Simulation summary

At the GGA-PBE level, PbC3 in P-4m2, tetragonal shows an enthalpy of formation of 1.60 eV/atom. At the PET-MAD-S 1.6 (machine-learned potential) level, Ge9C in Cm, monoclinic shows an enthalpy of formation of 0.22 eV/atom. At the r²SCAN level, scandium orthotantalate in Pnc2, orthorhombic (remark: doubtful: it includes the strain energy of another functional's geometry) shows an enthalpy of formation of -3.47 eV/atom. According to r²SCAN, platinum monosilicide in P63/mmc, hexagonal has an enthalpy of formation of -0.59 eV/atom. Measurements on PtSi (Pnma) find a formation enthalpy of -120 kJ/mol (298.15 K). At the GGA-PBE level, lunar caustic in R3m, rhombohedral shows an enthalpy of formation of -0.23 eV/atom. When AgNO3 (Pbca) is measured, the formation enthalpy is -124 kJ/mol, or -0.257 eV/atom (298 K). At the r²SCAN level, Ni6CoMn in P4/mmm, tetragonal (remark: doubtful: it includes the strain energy of another functional's geometry) shows an enthalpy of formation of -0.10 eV/atom. At the PBE+D3(BJ) level, MoNbN2Cl2 in P-6m2, hexagonal shows an enthalpy of formation of -0.16 eV/atom. At the PET-OMat-S+D3(BJ) (machine-learned potential) level, Mg2PCl in R3m, rhombohedral shows an enthalpy of formation of -0.91 eV/atom. According to vdW-DF-C09, IrWO4 in P-6m2, hexagonal has an enthalpy of formation of -1.03 eV/atom. According to PET-OMat-S (machine-learned potential), CsCuI3 in P63/mmc has an enthalpy of formation of -0.77 eV/atom. According to WC, NiPtIr2Ge4 in Pm, monoclinic (remark: doubtful: it includes the strain energy of another functional's geometry) has an enthalpy of formation of -0.41 eV/atom. According to GGA-PBEsol, half-Heusler InLiGe has an enthalpy of formation of -0.26 eV/atom. According to vdW-DF-cx, HfZrPb2O6 in Pmm2, orthorhombic (remark: doubtful: it includes the strain energy of another functional's geometry) has an enthalpy of formation of -2.80 eV/atom. According to GGA-PBE, Ni2Lu4C5 in Pmm2, orthorhombic has an enthalpy of formation of -0.42 eV/atom. According to GGA-PBE, Sr2TiMnSe6 in Fm-3m (remark: doubtful: it includes the strain energy of another functional's geometry) has an enthalpy of formation of -1.12 eV/atom. At the GGA-PBEsol level, Nb5S4 in I4/m, tetragonal shows an enthalpy of formation of -1.03 eV/atom. At the GGA-PBE level, Ni2BaGeSi in I4mm, tetragonal shows an enthalpy of formation of -0.48 eV/atom. According to PET-OMAD-S (machine-learned potential), Ge7Si3 in R3m, rhombohedral has an enthalpy of formation of 0.01 eV/atom. According to revPBE+D3(BJ), Bi7AsSe4 in P3m1, trigonal (remark: doubtful: it includes the strain energy of another functional's geometry) has an enthalpy of formation of -0.17 eV/atom. At the GGA-PBEsol level, NbVCSi in R3m, rhombohedral shows an enthalpy of formation of -0.47 eV/atom. According to PET-OMat-S (machine-learned potential), MoAgCsS4 in F-43m, cubic has an enthalpy of formation of -0.53 eV/atom. At the GGA-PBE level, Sn4NiTb in Cmmm, orthorhombic shows an enthalpy of formation of -0.35 eV/atom. According to RPBE, BaCaZr2O6 in Imm2 (remark: doubtful: it includes the strain energy of another functional's geometry) has an enthalpy of formation of -3.06 eV/atom. At the GGA-PBEsol level, Li2NaF3 in Immm, orthorhombic shows an enthalpy of formation of -2.83 eV/atom. According to GGA-PBE, RuNi3Cu2Al4 in P3m1 has an enthalpy of formation of -0.28 eV/atom. According to PET-OMAD-S (machine-learned potential), InBi3N4 in I4/mmm, tetragonal has an enthalpy of formation of 0.59 eV/atom. At the r²SCAN+D3(BJ) level, BiGaInCl in P63mc, hexagonal (remark: doubtful: it includes the strain energy of another functional's geometry) shows an enthalpy of formation of -0.36 eV/atom. According to WC, Al4Ni2CoTi in Pm, monoclinic has an enthalpy of formation of -0.30 eV/atom. According to GGA-PBE, AlInCdO4 in Imma, orthorhombic has an enthalpy of formation of -1.91 eV/atom. According to r²SCAN, SnGe2SiO8 in Pmmm has an enthalpy of formation of -1.96 eV/atom. According to GGA-PBEsol, SnGe2SeTe2 in P-3m1, trigonal has an enthalpy of formation of -0.19 eV/atom. According to GGA-PBEsol, L12 Au3Pd in Pm-3m, cubic has an enthalpy of formation of -0.08 eV/atom. Experiment gives Au3Pd (alloy, Fm-3m) a formation enthalpy of -32 kJ/mol (298 K, direct reaction calorimetry).